First-principles data

According to LDA, ordered PtSe₁.₅Te₀.₅ in P3m1, No. 156 (at 0.5 GPa) has a volume of 20.0 Å³/atom.
According to vdW-DF-cx, ferroelectric lithium tantalate in R3c, No. 161 has a volume of 10.6 Å³/atom. In experiments on LiTaO3 (R3c), the volume is 10.56 Å³/atom (diffraction).
At the rigid-ion Morse (force field) level, Ni₂Sr₅BaO₈ in C2, No. 5 shows a volume of 16.5 Å³/atom.
At the r²SCAN-L level, GaCuHf in P6̄m2, No. 187 shows a volume of 16.1 Å³/atom.
At the rVV10 level, CuCOBr in Pmn2₁, No. 31 shows a volume of 20.0 Å³/atom.
At the PET-OMat-S (machine-learned potential) level, In₄GaAs₄N in Imm2, No. 44 shows a volume of 25.2 Å³/atom.
At the PET-OMat-S (machine-learned potential) level, NiRu₂Y₃ in P4/mmm, No. 123 shows a volume of 19.6 Å³/atom.
At the HSE06 level, AuRhNb₆ in Pm3̄, No. 200 shows a volume of 17.2 Å³/atom.
At the HSE06 level, InRhIrTi in I4̄m2, No. 119 (-1% biaxial strain in the (001) plane) shows a volume of 15.3 Å³/atom.
According to r2SCAN, WBaAs₃ in C2/m, No. 12 (at 3 GPa) has a volume of 27.3 Å³/atom.
According to MACE-MPA-0 (machine-learned potential), Al₃Mo₈B in P422, No. 89 has a volume of 14.5 Å³/atom.
According to r²SCAN+D3(BJ), Zn₃Hg₃Se₄Te₂ in Cm, No. 8 (at 2 GPa) has a volume of 26.5 Å³/atom.
At the EAM (force field) level, Al₃Cu in C2/c, No. 15 shows a volume of 15.6 Å³/atom.
According to TPSSh, HfO2 in C2/m has a volume of 14.5 Å³/atom. Measurements on HfO2 (P21/c) find a volume of 11.53 Å³/atom (diffraction).
According to r2SCAN, SrCsP in P4/nmm, No. 129 has a volume of 39.2 Å³/atom.
According to SevenNet-0 (machine-learned potential), AcAg2BSe4 in I222 has a volume of 23.4 Å³/atom.